{"formula": "technetium germanide (TcGe)", "sg": "P2_13, No. 198", "xc": "phonons alone in PBEsol, at 300 K", "electron mean free path λ (300 K) [nm]": 2.5}
{"formula": "Lu2AsO4N3", "sg": "P-1, No. 2", "xc": "r²SCAN+rVV10", "D_calc [g/cm^3]": 6.41, "E_compound − E_competing phases [meV per atom]": 145, "E_coh [eV/atom]": 5.87}
{"formula": "2H-WS2", "xc": "r²SCAN+D4", "computed ΔE (lowest direct gap − fundamental gap, free-standing 1L) [eV]": 0.00, "IP of the freestanding monolayer [eV]": 5.93, "vacuum level offset ΔE_vac between the two sides of an isolated layer [eV]": 0.00, "computed bulk-to-monolayer band-gap widening [eV]": 0.78, "net sheet magnetisation of a free-standing layer [μB per nm²]": 0}
{"formula": "cesium bismuth hydride (Cs2BiH)", "sg": "Pnma, No. 62", "xc": "r²SCAN", "mean atomic volume [Å³/atom]": 44.1}
{"formula": "holmium scandium boride (HoScB4)", "sg": "Immm, No. 71", "xc": "r²SCAN", "r2SCAN electron-phonon resistivity at 300 K in the lowest-resistivity direction [μΩ-cm]": 11.95, "ρ_max/ρ_min over crystal directions in r2SCAN": 1.15, "phonon-limited resistivity at 77 K from the Ziman formula (r2SCAN) [μΩ-cm]": 0.75, "phonon-limited TCR at 300 K [% per K]": 0.502, "r2SCAN Drude scattering time τ at 300 K [fs]": 14.0, "plasma energy ħω_p (r2SCAN) [eV]": 5.28}
{"formula": "magnesium tin oxide (Mg2SnO4)", "sg": "Pbam, No. 55", "xc": "r²SCAN, averaged at 300 K", "avg. mh* [m₀]": 1.889}
{"formula": "LiDyPb2 intermetallic", "sg": "P4/mmm, No. 123", "xc": "GGA-PBEsol", "remark": "4f levels left out", "computed bandgap energy [eV]": 0.00}
{"formula": "Re3Se4Cl", "sg": "P-1, No. 2", "xc": "HSE", "computed bandgap energy [eV]": 1.71, "experimental value": "band gap 1.58 eV (scanning tunnelling spectroscopy)"}